Calculated properties

Formula, Symmetry, System, experimental value, Functional, Remark, Result
3C-SiC, F-43m, +0.8% uniaxial strain along [110], "unstrained SiC (3C, F-43m): band gap 2.3 eV (indirect)", GFN1-xTB (tight binding), -, calculated band gap 1.89 eV
tetragonal BaO₂, No. 139, +1.5% shear strain between [110] and [001], -, GW (G0W0@PBE), -, calculated smallest direct gap 3.930 eV
B2 RhAl, No. 221, at 6 GPa, -, r2SCAN, -, density of states within about 0.2 eV of the Fermi level 0.233 states/eV per atom; mean Fermi velocity 5.697 10⁵ m/s
bcc Sn, Im-3m, -, -, rSCAN, -, density of states within about 0.2 eV of the Fermi level 0.555 states/eV per atom; mean Fermi velocity 15.44 10⁵ m/s; energy relative to the diamond structure 251.1 meV/atom
alpha-Al, -, +1% biaxial strain in the (110) plane, unstrained Al (Fm-3m): volume 16.41 Å³/atom (diffraction), PET-OMAD-S (machine-learned potential), -, volume 16.4 Å³ per atom
cubic ZnS, -, -1.5% biaxial strain in the (001) plane, "unstrained ZnS (zincblende, F-43m): hole mass 0.59 m_e (300 K)", optB88-vdW, -, "hole mass (harmonic mean over directions) 0.369 m_e; energy relative to the unstrained cell 2.699 meV/atom; mean in-plane stress, positive in tension -1.354 GPa"
Ti4V2CN, P-3m1, -, -, SevenNet-0 (machine-learned potential), without LO-TO splitting, highest zone-center phonon 590 cm⁻¹
NaZnSb, No. 129, -, -, LDA, -, density of states within about 0.2 eV of the Fermi level 0.105 states/eV per atom